Computed values

HSE run on Ca2 S1 Se2 Sr1 [Immm], -1.2% biaxial strain in the (001) plane finished: lowest ω_opt(Γ) (< 0 if imaginary) = 112.2 1/cm
HSE12s run on zinc-blende Si0.5Ge0.5 finished: volume = 21.3 Å^3/atom
r²SCAN run on tin(IV) sulfide [Fd-3m], +1.8% shear strain between [001] and [110] finished: total energy per atom referenced to zero strain = 0.923 meV/atom, shearing stress = 0.694 GPa
DD-RSH-CAM run on Be1 O2 Zn1 [I-42d], +1.5% biaxial strain in the (100) plane finished: calculated band gap = 6.19 eV
HSE06+BSE run on ordered Sc0.5In0.5N [P-4m2], -0.75% uniaxial strain along [001] finished: n(589 nm) with excitonic effects = 2.804
r²SCAN run on Cu3 La2 Ru1 [R-3m] finished: heat of formation = -0.16 eV/atom
r²SCAN run on Ga2 Pd1 [I4/mcm] (remark: without LO-TO splitting) finished: highest Γ-point phonon frequency = 236 1/cm
SevenNet-0 (machine-learned potential) run on WO3 [Pbcn], at 3 GPa finished: volume = 13.5 Å^3/atom; vs experiment: WO3 (P21/c) at ambient pressure: volume 13.24 Å³/atom (diffraction)